DFT results

crystal, space group, case, theory, volume [Å³ per atom], experiment
Ta3Si2, P4/mbm, no spin, DFT-r2SCAN, 15.6, -
PtIn2GeS5, P-1, -, r²SCAN+rVV10, 21.5, -
Sc2SiSe5, No. 12, -, r²SCAN+rVV10, 25.1, -
Mg3Ga2O6, Pmma, no spin, DFT-r2SCAN, 9.9, -
Sn2RuSe6, R-3, -, r²SCAN+rVV10, 25.2, -
CaTi2O5, No. 62, ISPIN = 1, DFT-r2SCAN, 10.8, -
Nb2CS, No. 164, ISPIN = 1, DFT-r2SCAN, 15.7, -
Y3SnB, No. 221, -, r²SCAN+rVV10, 25.1, -
SrGePN3, No. 12, -, DFT-r2SCAN, 16.1, -
BaRh2Si2, No. 14, -, DFT-r2SCAN, 20.4, -
Sr2Zn4Mn2As2Te5, No. 119, -, r²SCAN+rVV10, 26.6, -
Y2Pt3Si, No. 14, -, DFT-r2SCAN, 19.2, -
LiYZn2S4, No. 164, -, r²SCAN+rVV10, 20.1, -
LiBe3BO5, No. 4, -, DFT-r2SCAN, 7.0, -
WNiP, No. 189, -, DFT-r2SCAN, 12.2, -
MgPdC, No. 131, -, DFT-r2SCAN, 14.2, -
Zn3AlAs3, No. 156, -, r²SCAN+rVV10, 20.7, -
Mg3Nb4CrC8, R-3m, -, DFT-PBEsol, 10.7, -
Sr5Fe3F19, No. 9, -, r²SCAN+U, 13.9, -
Cu3MnO4, No. 215, -, r²SCAN+U, 11.6, -
Ti2CrMn2C2, I4/mmm, -, DFT-PBEsol, 10.7, -
La2YCuO5, No. 12, -, DFT-r2SCAN, 16.8, -
YTi15O24, Cm, -, r²SCAN+U, 11.6, -
AlB2-type chromium diboride, No. 191, ISPIN = 1, DFT-r2SCAN, 7.4, CrB2 (P6/mmm): volume 7.82 Å³/atom (diffraction)